Al5PAs4 (space group Cm), (010) surface, 4.0 Å film by PET-MAD-S 1.6 (machine-learned potential) -> γ_surf 0.70 J/m²
diphosphorus trisulfide (space group P-1) by PET-MAD-S 1.6+D3(BJ) (machine-learned potential) -> min. optical phonon freq. at Γ (imag. as negative) 16.82 1/cm
platinum(001) surface (space group Fm-3m), 9.9 Å thin film by SevenNet-l3i5 (machine-learned potential) -> γ_surf 1.56 J/m²; vs experiment: Pt (Fm-3m): mean surface energy 2.49 J/m² (by extrapolating the liquid's surface tension to 0 K)
monoclinic indium monoselenide, 2D sheet, thickness of 4 layers by LAK -> E_vac − E_CBM 3.79 eV; vs experiment: InSe (layered, R3m): electron affinity 4.45 eV (few layers)
NbTaMo2 (space group I4/mmm), neutral Mo-on-Ta antisite, under -3% of biaxial strain in the (001) plane, 32-atom cell, from the pure elements by DFT-PBEsol -> E_form 0.11 eV
CuPt-ordered In2PAs by DFT-PBEsol -> formation energy from the elements -0.19 eV/atom
Mg3H2Cl4 (space group I4/mmm), (100) surface, 7.3 Å film by DFT-PBEsol -> E_vac − E_CBM 2.97 eV
Li4SrSe2Br2 (space group P4/mmm), Te substituting for Se, 1 in 8 by DFT (LDA) (remark: doubtful: it includes the strain energy of another functional's geometry) -> energy of substitution 1.05 eV
AuGaTe2 (space group P3m1) by DFT (LDA) -> mean atomic volume 29.3 Å^3/atom
SrGaAl(11-20) surface (space group P-6m2), 4.4 Å thin film by DFT-PBEsol -> γ_surf 0.94 J/m²
CrReO4 (space group P-43m) by DFT (r2SCAN) -> longitudinal wave velocity of the polycrystalline aggregate 4.243 km s⁻¹, transverse wave speed cT in a polycrystalline solid 1.584 km s⁻¹, elastic-constant Debye temperature TD 222.3 K
BC15, sheet, far pair by WC -> calculated E_LUMO − E_HOMO 0.000 eV